Calculations on wurtzite CdO (P6₃mc, #186) with GGA-PBEsol (remark: without LO-TO splitting) yield a highest phonon wavenumber at q = 0 (without LO–TO splitting) of 433 cm⁻¹. In the lab, CdO (rocksalt, Fm-3m) shows a highest zone-centre phonon of 262 cm⁻¹ (infrared measurements). Calculations on AgKCsSb (P2₁/m, #11) (-2.4% biaxial strain in the (001) plane) with r²SCAN (remark: without LO-TO splitting) yield a highest phonon wavenumber at q = 0 (without LO–TO splitting) of 193 cm⁻¹. Calculations on NiPdIn₂ (P4/mmm, #123) (+4.5% shear strain between [001] and [100]) with r²SCAN (remark: without LO-TO splitting) yield a highest phonon wavenumber at q = 0 (without LO–TO splitting) of 200 cm⁻¹. Calculations on GaAl3BSb5 (R3m) with SevenNet-l3i5 (machine-learned potential) (remark: without LO-TO splitting) yield a highest phonon wavenumber at q = 0 (without LO–TO splitting) of 478 cm⁻¹.